How well do first-principles methods describe CuHgSCl (Pbam)?

Volume. Calculations give 21.92 Å³/atom with r²SCAN+rVV10. Experiment gives 22.36 Å³/atom (diffraction) and 22.36 Å³/atom (diffraction).